With SevenNet-0 (machine-learned potential), we obtain for bismuth orthoniobate in I41/a an atomic volume of 13.8 Å3/atom. As measured, BiNbO4 (P-1) has a volume of 13.55 Å³/atom (diffraction).
With PET-OMat-S (machine-learned potential), we obtain for BiAgCa in F-43m an atomic volume of 28.5 Å3/atom.
With SCAN, we obtain for HfAg2LiNaS4 in P-42m (-2% biaxial strain parallel to (001)) an atomic volume of 23.5 Å3/atom.
Calculations on MoSSe in P21/m with rVV10 yield an atomic volume of 20.2 Å3/atom.
With r2SCAN+D3(BJ)-ATM, we obtain for CaSr3S3O in Amm2 an atomic volume of 24.1 Å3/atom.
Calculations on V5Ru in Cmmm (-1.5% biaxial strain in the (100) plane) with PET-OMAD-S (machine-learned potential) yield an atomic volume of 12.7 Å3/atom.
Calculations on KSe8 in I4/mmm with mBEEF yield an atomic volume of 37.3 Å3/atom.
With DFT-LDA, we obtain for ordered Mg0.5Zn0.5S in Pna21 an atomic volume of 20.3 Å3/atom.
Calculations on Pt3Ir6ZrHf2 in C2/m (-1.5% biaxial strain parallel to (001)) with HSEsol yield an atomic volume of 14.8 Å3/atom.
Calculations on B2AsSb in P-4m2 with PET-OMAD-S (machine-learned potential) yield an atomic volume of 15.6 Å3/atom.
Calculations on AsP3Te6 in Pm with r2SCAN+D3(BJ) (remark: doubtful: the cells may differ in a second way, such as a distortion that only some of them made, so their differences needn't come from the stated change) yield an atomic volume of 27.2 Å3/atom.
With MACE-MPA-0 (machine-learned potential), we obtain for ZnIn2SiO6 in R3 an atomic volume of 11.1 Å3/atom.